First-principles data

tetragonal Rb3NbO8 (space group I-42m, #121); DFT (PBE) (remark: doubtful); direction-averaged hole mass mh (harmonic mean) 4.559 m0
cubic PbZrO3, optimization started from an orthorhombic Pmmm cell; MACE-MPA-0 (machine-learned potential); formation energy from the elements -2.54 eV/atom
zinc blende ZnTe, (001)-plane biaxial strain: +0.8%; DFT (r2SCAN); calculated lowest direct bandgap 1.711 eV; vs measured: unstrained ZnTe (cubic, F-43m): band gap = 2.26 eV (300 K)
rhombohedral GeSi9 (space group R3m, #160); DFT (PBEsol); calculated lowest direct bandgap 1.272 eV
monoclinic La2YLuO6 (space group P2_1/c, #14); MACE-MPA-0 (machine-learned potential); bulk modulus K 139 GPa
orthorhombic Mg5ZnO6 (space group Cmmm, #65), at 7.5 GPa; optB88-vdW; direction-averaged hole mass mh (harmonic mean) 0.828 m0
bcc Nb; DFT (PBEsol); D(E) averaged from about 0.2 eV below to about 0.2 eV above EF 1.475 states/eV per atom; mean Fermi velocity ⟨vF⟩ 5.752 10⁵ m/s; direction-averaged Drude plasma frequency 9.434 eV; (ρλ)_avg over directions 3.835 10⁻¹⁶ Ω m²; vs measured: plasma energy = 7.21 eV (from infrared Drude fit, optical), product of resistivity and mean free path = 3.72 10⁻¹⁶ Ω m² (the material constant of Mayadas et al.)
InBAsP (space group Pmm2); DFT (LDA); frequency of the lowest Γ-point optical mode (negative values denote imaginary frequencies) 83.25 cm^-1
hexagonal RhCo (space group P-6m2, #187); MACE-MPA-0 (machine-learned potential); c44 97.79 GPa; νH 0.280; longitudinal sound velocity vl (polycrystalline) 6.053 km/s; transverse sound velocity vt of the polycrystalline aggregate 3.346 km/s; θD^el 473.4 K
rhombohedral In2GaAlO6 (space group R3, #146), (11-20)-plane biaxial strain: -0.75%; DFT (PBEsol); E(ε) − E(0) 1.301 meV atom⁻¹; average in-plane stress (tensile positive) -2.322 GPa
tetragonal Na2TaNbO6 (space group P4/mmm, #123); DFT (LDA); atomic volume 12.0 Å^3/atom
monoclinic GaAlN2 (space group Cm, #8), Cm configuration, 50% heteroatomic pairs; PBE+D3 (remark: doubtful: it includes the strain energy of another functional's geometry); energy relative to the Cm ordering with 56% unlike pairs 1.157 meV atom⁻¹
tetragonal CoNiSi4 (space group P4/mmm, #123), [100] axis strained uniaxially by -1.6%; DFT (PBEsol); atomic volume 12.6 Å^3/atom
GaTe (space group F-43m); rev-vdW-DF2; atomic volume 35.5 Å^3/atom; vs measured: GaTe (C2/m): volume = 29.94 Å³/atom (diffraction)
rhombohedral NaSn2As2 (space group R-3m, #166), (0001)-plane biaxial strain: +0.75%; DFT (r2SCAN); lattice strain perpendicular to the (0001) planes -0.449 %
orthorhombic CuCoTiO4 (space group Imma, #74), (001)-plane biaxial strain: -1.5%; PET-OMAD-S (machine-learned potential); E(ε) − E(0) 3.109 meV atom⁻¹; average in-plane stress (tensile positive) -3.371 GPa
SiSn (space group P63mc); HSE06@PBE; calculated band-gap energy 0.68 eV
cubic Sr2ZrTiO6 (space group Fm-3m, #225); DFT (PBEsol); formation energy from the elements -3.31 eV/atom
orthorhombic Sc3CoB2C2 (space group Imm2, #44), (010)-plane biaxial strain: +0.5%; PET-OMat-S (machine-learned potential); atomic volume 12.0 Å^3/atom
C (space group Fd-3m), -1% uniaxial strain along [001]; DFT (LDA) (remark: without LO-TO splitting); ω_max(Γ) 1340 cm^-1; vs measured: unstrained C (diamond, Fd-3m): highest zone-centre phonon = 1332 cm⁻¹ (single crystal, T2g, Raman)
Ga2AlN3 (space group P63mc); MACE-MPA-0 (machine-learned potential); atomic volume 11.4 Å^3/atom
Cd2AsCl (space group R3m); SevenNet-l3i5+D3(BJ) (machine-learned potential); atomic volume 29.1 Å^3/atom
monoclinic In7P5As2 (space group C2, #5), C2 configuration, 43% heteroatomic pairs; HSEsol (remark: doubtful: it includes the strain energy of another functional's geometry); energy relative to the C2 ordering with 48% unlike pairs -0.295 meV atom⁻¹
orthorhombic TiTaSi4 (space group F222, #22); DFT (PBE); atomic volume 14.4 Å^3/atom